Computed values

| Crystal | Symmetry | Case | experiment | Functional | Remark | Result |
|---|---|---|---|---|---|---|
| GeRhSc | P-62m | under uniaxial strain of +1.6% in the [11-20] direction | - | vdW-DF2 | - | computed E_gap 0.00 eV |
| Al2CrMnPt4 | P4mm | - | - | PET-OMat-S (machine-learned potential) | - | bulk modulus B0 180 GPa |
| InGa3PSb3 | Amm2 | - | - | DFT-PBEsol | - | elastic Debye temperature θD 256.8 K |
| HgMg5S4Te2 | P3m1 | - | - | DFT-PBEsol | - | elastic Debye temperature θD 218.6 K |
| Ag2AuPdSn6 | P2 | - | - | MACE-MPA-0 (machine-learned potential) | - | enthalpy of formation -0.09 eV/atom |
| Mg2ScAs2 | P-3m1 | -3% biaxial strain in the (10-10) plane | - | SG4 | - | near-Fermi-level density of states (DOS, window half-width ≈ 0.2 eV) 0.434 states/eV per atom |
| Cd4PbTe5 | R-3m | at a pressure of 4.5 GPa | - | DFT-PBEsol | - | cell volume per atom 26.2 Å^3/atom |
| rock-salt PSc | - | - | volume = 18.74 Å³/atom (diffraction) | SOGGA | - | cell volume per atom 17.9 Å^3/atom |
| InPaRu2 | Fm-3m | - | - | DFT-r2SCAN | doubtful: the average over energy may be far from the value at the Fermi level itself, and can even change the other way | near-Fermi-level density of states (DOS, window half-width ≈ 0.2 eV) 0.993 states/eV per atom; Fermi velocity averaged over the Fermi surface 1.231 10⁵ m/s |
| SeO2 | C2/c | - | - | HSE06+D3(BJ) | - | computed E_gap 3.98 eV |
| AgCu5Ni2 | C2/m | under uniaxial strain of +3% in the [001] direction | - | PET-OMat-S (machine-learned potential) | - | cell volume per atom 12.4 Å^3/atom |
| CaCdCu4Mg4 | P-1 | - | - | PET-OMat-S (machine-learned potential) | - | bulk modulus B0 51 GPa |
| Cd2SSe | P3m1 | - | - | DFT-r2SCAN | - | direction-averaged hole mass mh (harmonic mean) 0.343 m₀ |
| Ca3NP2Y | Immm | under uniaxial strain of +0.75% in the [001] direction | - | DFT-r2SCAN | - | length of lattice vector a 4.560 Å; b-axis length 4.589 Å; length of lattice vector c 14.98 Å; volumetric mass density 3.021 g/cc; mean distance to the closest neighbouring atom 2.545 Å; shortest bond length from N to its first coordination sphere 2.280 Å |
| monoclinic Ba2BiO6Ta | - | - | Ba2BiO6Ta (R-3): band gap = 3.2 eV (film, 40 nm, optical absorption) | CAM-B3LYP | - | computed E_gap 6.45 eV |
| NiPt | Pmma | - | Ni0.5Pt0.5 (alloy, Fm-3m): saturation moment per atom = 0.22 μB (average moment per atom) | DFT-PBEsol | - | magnetization M 0.50 μB/atom |
| H6NiPb | R-3m | - | - | DFT-r2SCAN | - | direction-averaged hole mass mh (harmonic mean) 0.587 m₀; G_Hill 26.44 GPa; Young's modulus (Voigt–Reuss–Hill average) 66.75 GPa; Poisson's ratio (Hill) 0.262; longitudinal acoustic velocity (polycrystalline average) 3.641 km/s |
| OSb2Sr4 | I4mm | - | - | DFT-r2SCAN | - | bulk modulus B0 42 GPa |
| ordered NbS1.5Te0.5 | - | 2D sheet, uniaxial strain of +1.6% parallel to the shortest primitive vector | - | DFT-r2SCAN | doubtful | work function 5.95 eV |
| Ni3Si4 | C2/m | - | - | DFT-r2SCAN | - | enthalpy of formation -0.36 eV/atom |
| Bi2CaGeO6 | R3 | - | - | DFT-HSE06 | - | threshold energy for strong absorption (10 per micrometer) 4.319 eV; R(589 nm) 15.72 %; refractive index at 589 nm 2.314; k (589 nm) 0.000; refractive index at 193 nm 2.474; k (193 nm) 1.689 |
| MnS3Sn | P2_1/m | ferromagnetic (010) planes stacked antiferromagnetically | - | optB88-vdW | doubtful: it includes the strain energy of another functional's geometry | energy referenced to the solution from a ferromagnetic initial guess -56.71 meV per Mn atom |
| Pb7Se3Te4 | R-3m | ordered R-3m structure with 43% unlike-atom pairs | - | MACE-MPA-0 (machine-learned potential) | - | elastic Debye temperature θD 169.9 K |
| ordered HfSe1.25S0.75 | Pm | - | - | rVV10 | - | cell volume per atom 25.0 Å^3/atom |